DFT results

rSCAN run on tetragonal ordered Cd0.5Zn0.5S in P-4m2 finished: theoretical band-gap energy = 1.9 eV
rev-vdW-DF2 run on orthorhombic molybdic anhydride (MoO3) in Cmcm, biaxially strained by +1% in the (010) plane finished: cell volume per atom = 13 Å^3/atom; vs experiment: unstrained MoO3 (Pnma): volume 12.69 Å³/atom (diffraction)
LDA run on tetragonal ordered GaAs0.2Sb0.8 in P4/mmm finished: cell volume per atom = 21 Å^3/atom
revPBE run on SnSiO4 in Cmmm finished: theoretical direct gap E_g,dir = 1.244 eV
GGA-PBEsol run on NiS4Ta2, 2D sheet, lattice parameters set to LiTa2S4 values finished: electronic density of states near the Fermi level (within about 0.2 eV) = 0.534 states/eV per atom
GGA-PBE run on orthorhombic aluminium antimonide (AlSb) in Cmcm (remark: doubtful: it includes the strain energy of another functional's geometry) finished: ΔH_f = 0.0 eV/atom; vs experiment: AlSb (F-43m): formation enthalpy -50.2 kJ/mol
PET-OMAD-S (machine-learned potential) run on orthorhombic Al6CuRu5 in Cmmm (remark: without LO-TO splitting) finished: highest-frequency Γ mode without LO–TO splitting = 388 1/cm
GFN1-xTB (tight binding) run on In6AlP4As3 in R3m, -0.5% uniaxial strain along [0001] finished: strain energy E_s = 0.154 meV atom⁻¹, uniaxial stress (+ tensile, − compressive) = -0.382 GPa
GGA-PBE run on ScInN2 in C2/m (remark: doubtful) finished: hole eff. mass (directional harmonic avg.) = 0.623 mₑ
r²SCAN run on monoclinic InNi2Sb in P21 (remark: doubtful) finished: electronic density of states near the Fermi level (within about 0.2 eV) = 0.410 states/eV per atom
r²SCAN run on WReO6 in P4/mbm finished: electronic density of states near the Fermi level (within about 0.4 eV) = 0.162 states/eV per atom
HSE run on rhombohedral CaS2Sn in R-3m finished: theoretical direct gap E_g,dir = 1.778 eV